Simulation summary

At the LDA level, a nanosheet of MoReTe4 (uniaxial strain of +2.4% parallel to the shortest primitive vector) shows a density of states N(E) averaged over approximately E_F ± 0.2 eV of 0.394 states/eV per atom.
According to rev-vdW-DF2, MoVP2I2 (P-6m2, No. 187) has a volume of 23.8 A^3/atom.
At the PBE level, a sheet of WMoS4 shows a mean 2D Young's modulus of 130.8 N/m.
At the PBE level, YScAl2O6 (I-42m) (remark: without LO-TO splitting) shows a highest Γ-point phonon frequency of 794 1/cm.
At the PBE level, HgFeAl4S8 (F-43m, No. 216) shows a total magnetic moment per atom of 0.29 μ_B/atom.
At the PBE level, rock-salt KCl (Fm-3m) shows a volume of 32.5 A^3/atom. Experimentally, it has a volume of 30.94 Å³/atom (diffraction).
At the PBE level, HgZnSTe (Pmm2) (-0.8% biaxial strain in the (001) plane) (remark: without LO-TO splitting) shows a highest Γ-point phonon frequency of 227 1/cm.
According to RPBE, Cu3Bi3Sn2 (P4mm) (remark: doubtful: it includes the strain energy of another functional's geometry) has an E_form of 0.27 eV atom⁻¹.
According to PBEsol, MnNiF4 (Cmmm) (+1% biaxial strain in the (001) plane) (remark: doubtful) has a directionally averaged hole effective mass (harmonic mean) of 2.940 m_0.
According to GW (G₀W₀@PBE), AlBN2 (P-4m2) has a theoretical bandgap energy of 4.47 eV.
At the HSE06 level, RuPdSi2 (P21) (remark: doubtful: the step to a band edge, which was taken from another method's bands, may not hold here) shows a theoretical bandgap energy of 0.00 eV.
At the PBE level, AgI (F-43m, No. 216) ((001) in-plane biaxial strain of +1.5%) shows a volume of 36.6 A^3/atom. Experimentally, unstrained AgI (F-43m) has a volume of 34.31 Å³/atom (diffraction).
According to SevenNet-l3i5 (machine-learned potential), ordered Ba0.5Sr0.5ZrO3 (Amm2, No. 38) has a lowest optical phonon frequency at Γ (imaginary shown as negative) of -35.72 1/cm.
At the PBE level, NbW3 (Pm-3m, No. 221) shows a density of states N(E) averaged over approximately E_F ± 0.2 eV of 1.476 states/eV per atom and an average v_F of 3.424 10⁵ m/s.
At the PET-OMat-S (machine-learned potential) level, AlB2-type ThSi2 shows a volume of 20.5 A^3/atom. Experimentally, it has a volume of 20.38 Å³/atom (diffraction).
According to rev-vdW-DF2, Sn6N (P-31c, No. 163) has a theoretical bandgap energy of 0.00 eV.
According to LDA, ZrO2 (P42/nmc) (remark: doubtful) has a mean nearest-neighbour distance of 2.069 angstrom.
According to PBEsol, HfMoN2 (P-6m2) (+1.6% uniaxial strain along [1-100], other dimensions held) has a density of states N(E) averaged over approximately E_F ± 0.2 eV of 0.457 states/eV per atom, a strain energy of 3.397 meV per atom and a σ (uniaxial, tension positive) of 5.485 GPa.
According to PBEsol+U, TiSiO4 (Cmmm, No. 65) has a theoretical smallest direct gap of 1.428 eV.
According to rigid-ion Morse (force field), BaTiO3 (C222_1, No. 20) (uniaxial [001] strain of +1%) (remark: doubtful) has a volume of 13.4 A^3/atom. In experiments on unstrained BaTiO3 (R3m), the volume is 12.83 Å³/atom (diffraction).
At the PBE+U level, GdFe4B4 (P4_2/n, No. 86) shows a total magnetic moment per atom of 0.68 μ_B/atom.
At the GFN1-xTB (tight binding) level, Ga6AlP7 (R3m, No. 160) (uniaxial [11-20] strain of +1%) shows a volume of 22.5 A^3/atom.
At the MACE-MPA-0 (machine-learned potential) level, InGaSe3 (R32) shows a second-order elastic constant C44 of 4.20 GPa.
According to PBE, ScCoP (Pnma, No. 62) has a largest atomic spin magnetic moment of 0.010 μB.
At the LAK level, Cs2Al2SO3 (R-3m, No. 166) shows a volume of 20.5 A^3/atom.
At the PBEsol level, Li4NbO4 (I4/m, No. 87) (uniaxial [100] strain of -1.5%) shows a volume of 10.5 A^3/atom.
According to PW91, HfTa2C3 (Immm, No. 71) ((001) in-plane biaxial strain of -0.5%) has a density of states N(E) averaged over approximately E_F ± 0.2 eV of 0.281 states/eV per atom, a strain energy of 1.210 meV per atom and a mean in-plane normal stress in the tension-positive convention of -3.310 GPa.
At the PBE+D3(BJ) level, Sb2Se3 (Pnma, No. 62) ((100) in-plane biaxial strain of +0.75%) shows a conduction-band effective mass of 0.17 m_0. In the lab, unstrained Sb2Se3 (Pnma) shows an electron mass of 2.2 m_e.
At the PET-OMat-S (machine-learned potential) level, Ga3Al3As5Bi (P3m1, No. 156) shows a second-order elastic constant C44 of 30.21 GPa, a polycrystalline Poisson's ratio ν (Hill average) of 0.258, a v_L (polycrystal) of 4.540 km/s, a transverse wave speed c_T in a polycrystalline solid of 2.593 km/s and a Θ_D (elastic) of 292.7 K.
According to PBE, InGaSc2N4 (P-42m) (on the lattice of InGaAl2N4) (remark: without LO-TO splitting) has a highest Γ-point phonon frequency of 733 1/cm.
According to r2SCAN, Cu2ScAlO4 (C2/m, No. 12) has a theoretical bandgap energy of 2.20 eV.
At the PBE+D3(BJ) level, B2NP (Pmm2, No. 25) shows a directionally averaged hole effective mass (harmonic mean) of 0.547 m_0.